Simulation summary

Task: estimate the PET-OMat-S (machine-learned potential) result for a freestanding sheet of GeNBr (remark: without LO-TO splitting).
Answer: ω_max(Γ) 795 cm-1

Task: estimate the HSE06@PBE result for K2TeOF4 (space group Cmcm).
Answer: calculated band gap 6.54 eV

Task: estimate the BLYP result for NiYKO3 (space group Imm2) (at the lattice parameters of KYPdO3) (remark: doubtful).
Answer: DOS near EF (about ±0.2 eV) 0.284 states/eV per atom

Q: What does PBE+U give for RhV3Na3O8 (space group C2/m)?
A: The enthalpy of formation is -2.15 eV/atom.

Q: What does PBE+D3(BJ) give for chalcopyrite AgAlSe2 (space group I-42d) (-1.5% biaxial strain in the (110) plane)?
A: The calculated smallest direct gap is 1.283 eV.
Measurements on unstrained AgAlSe2 (I-42d) find a band gap of 2.7 eV (powder, diffuse reflectance).

Q: What does DFT-PBEsol give for RuZrGe2Si2 (space group C2) (uniaxial strain ε = -1% along [010])?
A: The maximum distance from Zr to its first-shell neighbors is 2.799 Å and the mean ε_trans is 0.310 %.

Q: What does DFT-PBE give for NbTa3C4 (space group Cmmm)?
A: The volume is 11.2 Å³/atom.

Q: What does DFT-HSE06 give for raspite (lead tungstate) (space group P21/c) (uniaxial strain ∥ [100]: +1%, transverse dimensions constant)?
A: The calculated band gap is 3.68 eV.
Experiment gives unstrained PbWO4 (P21/c) an optical gap of 3.75 eV (6 K, exciton band from reflectance with Kramers-Kronig analysis).

Q: What does PET-OMat-S (machine-learned potential) give for GaB3N2As2 (space group Amm2)?
A: The volume is 11.8 Å³/atom.

Task: estimate the mBJ result for AgNa3O3 (space group P42/mnm).
Answer: calculated smallest direct gap 2.694 eV

Task: estimate the optB88-vdW result for Al3Ga3N4As2 (space group Amm2).
Answer: calculated band gap 0.00 eV

Q: What does PET-OMat-S (machine-learned potential) give for Mn2Cd4S3Se3 (space group P3m1)?
A: The C44 is 13.32 GPa, the ν (Hill average) is 0.360, the longitudinal wave speed cL in a polycrystal is 3.874 km s⁻¹, the vt (polycrystal) is 1.813 km s⁻¹ and the ΘD (elastic) is 203.6 K.

Task: estimate the DFT-PBE result for a freestanding sheet of zinc chloride (strained -1% along both in-plane axes).
Answer: E(ε) − E(0) 1.673 meV/atom and average in-plane stress (tensile positive) -0.584 N/m

Task: estimate the DFT (LDA) result for TiOHCl (space group Pmm2) (biaxially strained by +1.6% in the (001) plane, cell otherwise fixed).
Answer: total magnetic moment per atom 0.05 Bohr magnetons per atom

Task: estimate the DFT-PBE result for Mn3Se2 (space group P4mm) (+4.5% shear strain between [100] and [001]).
Answer: DOS near EF (about ±0.2 eV) 0.721 states/eV per atom, spin polarisation in the vicinity of the Fermi level -28.18 % and highest spin moment of any atom 2.424 μB

Task: estimate the EAM (force field) result for Ti2NiAl5 (space group P2).
Answer: volume 16.3 Å³/atom